Compound & Space group & Method & Result & experiment \\
\hline
simple cubic Ge & - & DFT-PBE & a-axis lattice constant 2.707 Å; density ρ 6.078 g cm⁻³; mean NN distance 2.707 Å & Ge (diamond cubic, Fd-3m): density = 5.323 g/cm³ (293 K) \\
Mn3 O8 P2 & P2_1/c, No. 14 & PBE+U & a-axis lattice constant 5.314 Å; lattice constant b 6.775 Å; lattice parameter c 10.13 Å; interaxial angle β in the conventional cell 116.4 deg & a = 5.234, b = 6.674 Å (diffraction, on the paper's own axes) \\